sperrylite (PtAs2) / revTPSS / theoretical maximum gap around the Fermi energy: 0.240 eV / theoretical HOMO-LUMO gap: 0.240 eV [experiment: band gap = 0.8 eV (thermal gap)]
rutile (TiO2) / DFT-PBE / volume per atom: 10.7 A^3/atom [experiment: volume = 10.41 Å³/atom (diffraction)]
Ag1 Pt1(11-20) surface [P-6m2, No. 187], 7.0 Å thick film / DFT-PBE / work function φ: 4.50 eV
Ge2 In1 S5 Sb1 [P3m1, No. 156], ultrathin sheet, number of layers: 2 / HSE06@PBE / theoretical minimum vertical band gap: 0.873 eV
black As / PBE+D3(BJ) / volume per atom: 21.7 A^3/atom [experiment: volume = 22.13 Å³/atom (diffraction)]
Ag1 Ti2 [I4/mmm, No. 139], substitutional Au impurity at the Ag site, 1 out of 9 / DFT (LDA) / D(E) averaged from about 0.4 eV below to about 0.4 eV above EF: 0.781 states/eV per atom
cubic SiP2, neutral Si on the P site, 24-atom simulation cell / PBEsol+D3(BJ) / D(E) averaged from about 0.4 eV below to about 0.4 eV above EF: 0.195 states/eV per atom
Ge2 Pb3 Si2 Sn1 [Fmm2, No. 42] / DFT (LDA) / enthalpy of formation: 0.28 eV/atom